NiTi$_{2}$ [#225] was studied in DFT (PBEsol), where its mean atomic volume equals 16.0 Å^3/atom. Experimentally, NiTi2 (Fd-3m) has a volume of 15.11 Å³/atom (diffraction).
Within HSE06@PBE, KLaC2O6 [Cm] (+3% biaxial strain in the (001) plane) (remark: doubtful) is found to have a calculated band gap of 7.72 eV.
Within DFT (PBEsol), ordered Sc$_{0.5}$In$_{0.5}$N [#166] is found to have a reciprocal of the direction-averaged inverse hole effective mass of 0.403 mₑ, a G$_{H}$ of 110.5 GPa, a VRH-averaged elastic modulus E of 279.0 GPa, an elastic tensor component C$_{11}$ of 384.6 GPa and an elastic tensor component C$_{12}$ of 113.8 GPa.
Within SCAN, a 2D sheet of Sb$_{4}$S$_{3}$SeTe$_{2}$ (remark: doubtful) is found to have an E$_{vac}$ − E$_{VBM}$ of 5.29 eV.
ZnNiC$_{2}$O$_{6}$ [#148] was studied in vdW-DF-cx, where its net magnetic moment μ equals 0.20 Bohr magnetons per atom.
Within GLLB-SC, ordered Ga$_{0.5}$Al$_{0.5}$P [#160] is found to have a reciprocal of the direction-averaged inverse hole effective mass of 0.294 mₑ.
2H-silicon (+4.5% equibiaxial strain in (0001)) was studied in HSE06 hybrid DFT, where its calculated band gap equals 0.86 eV. Measurements on unstrained Si (4-layer polytype, P63/mmc) find a band gap of 1.2 eV (optical transmission).
ordered CdSe$_{0.5}$S$_{0.5}$ [#31] (+1% equibiaxial strain in (001)) was studied in r2SCAN meta-GGA, where its m$_{e}$* equals 0.12 mₑ.
Within LAK, ordered Zr$_{0.5}$Ti$_{0.5}$N [#123] is found to have a N(E) within ~0.2 eV of E$_{F}$ of 0.421 states/eV per atom and a Fermi velocity averaged over the Fermi surface of 7.237 10⁵ m/s.
Within DFT-LDA, PbSiC2 [P3m1] is found to have a mean atomic volume of 13.8 Å^3/atom.
Within DFT (PBE), TiSiC$_{2}$ [#186] is found to have a formation enthalpy of -0.13 eV atom⁻¹.
Within DFT (PBEsol), Sc4AlN5 [C2/m] is found to have a formation enthalpy of -1.89 eV atom⁻¹.